{"formula": "rutile WO2(100) surface", "case": "film thickness 9.9 Å", "xc": "LDA", "near-Fermi-level density of states (DOS, window half-width ≈ 0.2 eV) [states/eV per atom]": 0.363}
{"formula": "TiTaSi4", "sg": "Amm2, orthorhombic", "xc": "optB86b-vdW", "near-Fermi-level density of states (DOS, window half-width ≈ 0.2 eV) [states/eV per atom]": 0.444}
{"formula": "VAl", "sg": "P4/mmm", "case": "(110) surface, 7.6 Å film", "xc": "PBE", "near-Fermi-level density of states (DOS, window half-width ≈ 0.2 eV) [states/eV per atom]": 0.791}
{"formula": "FeSb2(010) surface", "sg": "Pnnm, orthorhombic", "case": "film thickness 12.9 Å", "xc": "PBEsol", "remark": "doubtful", "near-Fermi-level density of states (DOS, window half-width ≈ 0.2 eV) [states/eV per atom]": 0.701}
{"formula": "face-centered cubic Sn(111) surface", "case": "film thickness 8.4 Å", "xc": "PBE", "near-Fermi-level density of states (DOS, window half-width ≈ 0.2 eV) [states/eV per atom]": 0.597}
{"formula": "AgCu2Sn(11-20) surface", "sg": "P-6m2, hexagonal", "case": "film thickness 4.1 Å", "xc": "PBEsol", "near-Fermi-level density of states (DOS, window half-width ≈ 0.2 eV) [states/eV per atom]": 0.360}
{"formula": "Ni2InSb(100) surface", "sg": "Pmn2_1, orthorhombic", "case": "film thickness 5.7 Å", "xc": "PBEsol", "near-Fermi-level density of states (DOS, window half-width ≈ 0.2 eV) [states/eV per atom]": 0.609}
{"formula": "NiHg2CdPb2(11-20) surface", "sg": "R-3m, rhombohedral", "case": "film thickness 4.6 Å", "xc": "PBE", "near-Fermi-level density of states (DOS, window half-width ≈ 0.2 eV) [states/eV per atom]": 0.494}
{"formula": "TiNbC2(110) surface", "sg": "P4/mmm, tetragonal", "case": "film thickness 4.4 Å", "xc": "PBE", "near-Fermi-level density of states (DOS, window half-width ≈ 0.2 eV) [states/eV per atom]": 0.377}
{"formula": "FeRu", "sg": "P4/mmm", "case": "(110) surface, 3.6 Å film", "xc": "PBEsol", "remark": "doubtful", "near-Fermi-level density of states (DOS, window half-width ≈ 0.2 eV) [states/eV per atom]": 2.204}
{"formula": "KFe2As2(101) surface", "sg": "I4/mmm, tetragonal", "case": "film thickness 3.6 Å", "xc": "PBEsol", "near-Fermi-level density of states (DOS, window half-width ≈ 0.2 eV) [states/eV per atom]": 0.632, "spin polarisation of the electronic states near the Fermi level [%]": -73.89, "largest local magnetic moment (spin contribution) [μ_B]": 2.070}
{"formula": "SrFe2As2", "sg": "I4/mmm, tetragonal", "xc": "r2SCAN", "remark": "doubtful", "near-Fermi-level density of states (DOS, window half-width ≈ 0.2 eV) [states/eV per atom]": 0.580}
{"formula": "MnIrB4(110) surface", "sg": "Pmm2, orthorhombic", "case": "film thickness 4.8 Å", "xc": "PBE", "remark": "doubtful", "near-Fermi-level density of states (DOS, window half-width ≈ 0.2 eV) [states/eV per atom]": 0.456}
{"formula": "YPt2Ga2", "sg": "I4/mmm, tetragonal", "xc": "PBE", "near-Fermi-level density of states (DOS, window half-width ≈ 0.2 eV) [states/eV per atom]": 0.505}
{"formula": "PdMg3", "sg": "Pm-3m, cubic", "xc": "PBEsol", "near-Fermi-level density of states (DOS, window half-width ≈ 0.2 eV) [states/eV per atom]": 0.323}
{"formula": "LaAu(110) surface", "sg": "Pm-3m, cubic", "case": "film thickness 15.8 Å", "xc": "PBE", "near-Fermi-level density of states (DOS, window half-width ≈ 0.2 eV) [states/eV per atom]": 0.941}
{"formula": "FeS", "sg": "P4/nmm, tetragonal", "xc": "MS2", "near-Fermi-level density of states (DOS, window half-width ≈ 0.2 eV) [states/eV per atom]": 0.501, "mean Fermi speed [10⁵ m/s]": 3.367}
{"formula": "CuBiOTe(100) surface", "sg": "P4/nmm, tetragonal", "case": "film thickness 6.1 Å", "xc": "r2SCAN", "remark": "doubtful", "near-Fermi-level density of states (DOS, window half-width ≈ 0.2 eV) [states/eV per atom]": 0.145}
{"formula": "rock-salt LaAs", "sg": "Fm-3m", "xc": "PBE", "remark": "doubtful", "near-Fermi-level density of states (DOS, window half-width ≈ 0.2 eV) [states/eV per atom]": 0.088}
{"formula": "rutile VO2", "sg": "P42/mnm", "case": "(100) surface, 9.2 Å film", "xc": "PBE", "near-Fermi-level density of states (DOS, window half-width ≈ 0.2 eV) [states/eV per atom]": 0.406, "spin polarisation of the electronic states near the Fermi level [%]": 97.96, "largest local magnetic moment (spin contribution) [μ_B]": 1.376}
{"formula": "Ga2PSb", "sg": "R-3m", "case": "(11-20) surface, 7.4 Å film", "xc": "RPBE+D3", "near-Fermi-level density of states (DOS, window half-width ≈ 0.2 eV) [states/eV per atom]": 0.391}
{"formula": "L10 NiFe", "sg": "P4/mmm", "xc": "PBEsol", "near-Fermi-level density of states (DOS, window half-width ≈ 0.2 eV) [states/eV per atom]": 0.635, "mean Fermi speed [10⁵ m/s]": 4.596, "spin polarisation of the electronic states near the Fermi level [%]": -28.94, "largest local magnetic moment (spin contribution) [μ_B]": 2.541, "experimental value": "NiFe (alloy, Fm-3m): ordered moment = 2.6 μB (for Fe, neutron diffuse scattering)"}
{"formula": "TiAuAg2", "sg": "P4/mmm, tetragonal", "xc": "PBE", "near-Fermi-level density of states (DOS, window half-width ≈ 0.2 eV) [states/eV per atom]": 0.666, "spin polarisation of the electronic states near the Fermi level [%]": 23.31, "largest local magnetic moment (spin contribution) [μ_B]": 0.911}
{"formula": "MnP-type NiSi", "sg": "Pnma", "case": "(001) surface, 8.4 Å film", "xc": "LDA", "near-Fermi-level density of states (DOS, window half-width ≈ 0.2 eV) [states/eV per atom]": 0.506}